First-principles data

Cu2Sb in P4/nmm, Ni substituting for Cu (12-fold site), under -1.5% of biaxial strain in the (001) plane, 1 in 16
functional: GGA-PBE
density of states within about 0.4 eV of the Fermi level: 0.326 states/eV per atom

SiSn in Cm, (010) surface plane, 8.4 Å film, hydrogen-capped
functional: GGA-PBEsol
electron affinity: 3.63 eV

C14 ZrOs2, (10-10) surface plane, 13.4 Å film
functional: GGA-PBEsol
surface energy: 3.07 J/m2

B2 CoAl in Pm-3m, (110) surface, 9.9 Å film
functional: DFT-LDA
surface energy: 2.54 J/m2

rhombohedral perovskite LaGaO3
functional: GGA-PBEsol
theoretical band gap: 3.69 eV
lab value: LaGaO3 (Pnma): band gap 4.4 eV

PbCdSTe in R3m, (11-20) surface plane, 6.4 Å film
functional: RPBE
remark: doubtful: it includes the strain energy of another functional's geometry
surface energy: 0.03 J/m2

epsilon-Ag3Sn, (100) surface plane, 9.5 Å film
functional: GGA-PBEsol
work function: 4.50 eV

Ge9Si5 in Cm, point defect Si_Ge^0 (site 7 of 9), 42-atom cell, Ge-rich
functional: PW91
remark: doubtful: it includes the strain energy of another functional's geometry
formation energy: -0.22 eV

BaRu2P2 in I4/mmm, (101) surface, 7.6 Å film
functional: GGA-PBEsol
mean distance to the nearest neighbour: 2.494 Å
distance between the film's outermost nuclei: 6.385 Å
shortest distance between two atoms: 2.257 Å

K2NaAlAs2 in Ibam, (010) surface plane, 22.7 Å film
functional: HSE06@PBE
theoretical band gap: 1.34 eV

AlIn3N2P2 in Cm
functional: PET-OMat-S (machine-learned potential)
formation energy: -0.18 eV/atom

rock salt InN, (001) surface plane, 9.3 Å film
functional: GGA-PBE
remark: doubtful: it includes the strain energy of another functional's geometry
surface energy: 0.67 J/m2

ZrV2H4 in I41/a
functional: PET-OMat-S (machine-learned potential)
formation energy: -0.34 eV/atom

cubic Laves phase YRh2, point defect B_i^0, 24-atom cell
functional: GGA-PBEsol
largest shift of a host atom: 0.629 Å

WCrS4 in P-6m2, point defect V_S^0 (next to 3 Cr), 24-atom cell
functional: DFT-LDA
remark: doubtful
net spin moment of the cell: 4 μB
largest spin moment on one atom: 1.423 μB

GaIn3N4 in P-43m, point defect V_Ga^0, 32-atom cell
functional: GGA-PBE
mean outward shift of the defect site's first shell of neighbours: 0.425 Å
largest shift of a host atom: 0.425 Å

Bi5SbTe9 in Cm
functional: PBE0@PBE
theoretical smallest direct gap: 1.041 eV

MnGe in P213
functional: RPBE
magnetic moment: 0.66 μB/atom
lab value: saturation moment per atom 1 μB (cubic B20 (FeSi type), ceramic, high-field magnetisation)

HfTiO4 in I41md, (110) surface plane, 7.1 Å film
functional: PBEsol+U
remark: doubtful: it includes the strain energy of another functional's geometry
surface energy: 1.15 J/m2

chalcopyrite AgAlS2, point defect Se_S, 1 in 16
functional: GGA-PBEsol
lattice constant a: 5.645 Å
lattice constant c: 10.48 Å
mean distance from the doped site to its 4 nearest neighbours: 2.498 Å
change in volume per atom: 0.926 %

B20 AuBe
functional: r²SCAN+D3(BJ)-ATM
formation energy: -0.13 eV/atom

W2MoN3 in P-6m2, neutral N vacancy (next to 3 Mo and 3 W), 24-atom cell, from the pure elements
functional: SevenNet-0 (machine-learned potential)
formation energy: 1.23 eV

Ga3Sc2AlP6 in P31m
functional: GGA-PBEsol
density: 3.213 g/cm³
mean distance to the nearest neighbour: 2.389 Å
lattice constant a: 6.853 Å
lattice constant c: 6.506 Å
mean distance from P to its 4 nearest neighbours: 2.430 Å

SnGeSe2S2, two-dimensional crystal
functional: GGA-PBEsol
electron affinity: 5.62 eV